compound; space group; case; theory; remark; result; expt.
AgAl4; R-3m, #166; -; HISS; -; density of states within about 0.2 eV of the Fermi level 0.242 states/eV per atom; -
ThCr2Si2-type BaRh2As2; I4/mmm, #139; ε = +2% along [001], all other strain components zero; DFT-PBEsol; -; "density of states within about 0.2 eV of the Fermi level 0.640 states/eV per atom; energy relative to the unstrained cell 2.330 meV/atom; uniaxial stress, positive in tension 1.914 GPa"; -
BaCo2Si; P63/mmc, #194; -; DFT (LDA); -; "density of states within about 0.2 eV of the Fermi level 1.259 states/eV per atom; spin polarisation near the Fermi level -47.12 %; largest spin moment on one atom 0.602 μB"; -
Zr4GeCdC2; P-6m2, #187; -; MS-B86bl; -; density of states within about 0.2 eV of the Fermi level 0.489 states/eV per atom; -
CoNi4; I4/m, #87; -; HSE12; -; "density of states within about 0.2 eV of the Fermi level 0.258 states/eV per atom; spin polarisation near the Fermi level -31.12 %; largest spin moment on one atom 2.189 μB"; -
Ti5Ga; Cmmm, #65; -; DFT-PBEsol; -; density of states within about 0.2 eV of the Fermi level 1.248 states/eV per atom; -
inverse Heusler Ti2FeGa; -; -; PBEsol+SOC; -; density of states within about 0.2 eV of the Fermi level 1.628 states/eV per atom; -
LaPd3B; Pm-3m, #221; -; hybrid DFT (HSE06); -; density of states within about 0.2 eV of the Fermi level 0.650 states/eV per atom; -
Ti3MoAl2; P-3m1, #164; ε = +1.5% along [0001], all other strain components zero; MS-B86bl; doubtful: the average over energy may be far from the value at the Fermi level itself, and can even change the other way; density of states within about 0.2 eV of the Fermi level 0.418 states/eV per atom; -
CoFeAs; P4/nmm; -; SCAN; -; "density of states within about 0.2 eV of the Fermi level 0.882 states/eV per atom; spin polarisation near the Fermi level -43.47 %; largest spin moment on one atom 2.649 μB"; -
CrCo4Ga3; P4/mmm, #123; pressurized to 8 GPa; TASK; -; "density of states within about 0.2 eV of the Fermi level 0.500 states/eV per atom; spin polarisation near the Fermi level 55.45 %; largest spin moment on one atom 2.083 μB"; -
PbHg2Te3; P-3m1; -; revTPSS; -; density of states within about 0.2 eV of the Fermi level 0.339 states/eV per atom; -
NiIr5; Cmmm, #65; (001) biaxial strain, ε = +1%; SCAN+rVV10; -; density of states within about 0.2 eV of the Fermi level 1.203 states/eV per atom; -
ZnAu2Ga; P63/mmc, #194; -; vdW-DF3-opt2; -; density of states within about 0.2 eV of the Fermi level 0.200 states/eV per atom; -
SrCaPd2Al4Si2; C2, #5; (100) biaxial strain, ε = +1.2%; HSE03+SOC; -; density of states within about 0.2 eV of the Fermi level 0.242 states/eV per atom; -
Ba4Fe; Pm-3m, #221; -; DFT-PBEsol; -; "density of states within about 0.2 eV of the Fermi level 1.315 states/eV per atom; spin polarisation near the Fermi level -33.77 %; shear modulus (Hill average) 9.16 GPa; Young's modulus (Hill average) 20.00 GPa; elastic constant C11 20.51 GPa; elastic constant C12 1.97 GPa"; -
Cr4NbGa3; I4/mmm, #139; -; DFT-PBEsol; -; "density of states within about 0.2 eV of the Fermi level 0.677 states/eV per atom; spin polarisation near the Fermi level 15.01 %; largest spin moment on one atom 2.131 μB"; -
MoMnFeZn; F-43m, #216; (001) biaxial strain, ε = -3%; DFT-PBEsol; -; "density of states within about 0.2 eV of the Fermi level 0.969 states/eV per atom; mean Fermi velocity 1.843 10⁵ m/s; spin polarisation near the Fermi level -67.57 %; largest spin moment on one atom 0.675 μB; magnetocrystalline anisotropy (positive for an easy axis) 0.013 meV/atom; magnetocrystalline anisotropy per volume (positive for an easy axis) 0.172 MJ/m³"; -
antiperovskite tetracobalt nitride; -; pressurized to 16 GPa; WC; -; "density of states within about 0.2 eV of the Fermi level 1.307 states/eV per atom; spin polarisation near the Fermi level -75.59 %; largest spin moment on one atom 1.876 μB"; Co4N (Pm-3m): ordered moment 1.75 μB (film, for Co, 17 K, polarised neutron reflectivity at 0.5 T)
Ti4WCu3; P4/mmm; -3% biaxial strain in the (100) plane; DFT (r2SCAN); -; "density of states within about 0.2 eV of the Fermi level 0.850 states/eV per atom; spin polarisation near the Fermi level 5.61 %; largest spin moment on one atom 0.736 μB; energy relative to the unstrained cell 14.08 meV/atom; mean in-plane stress, positive in tension -4.290 GPa"; -
VZnBi; I4/mmm; -; DFT-PBEsol; doubtful: the average over energy may be far from the value at the Fermi level itself, and can even change the other way; density of states within about 0.2 eV of the Fermi level 0.699 states/eV per atom; -
Pt2Cu2Al; R-3m; -; HISS; -; density of states within about 0.2 eV of the Fermi level 0.405 states/eV per atom; -
Co2NiPd3; P3m1, #156; -; DFT-PBEsol; -; "density of states within about 0.2 eV of the Fermi level 1.186 states/eV per atom; spin polarisation near the Fermi level -70.31 %; largest spin moment on one atom 1.939 μB; orbital moment of the most magnetic element 0.097 μB"; -
Y2NBi; P4/nmm, #129; -; DFT (r2SCAN); -; density of states within about 0.2 eV of the Fermi level 0.069 states/eV per atom; -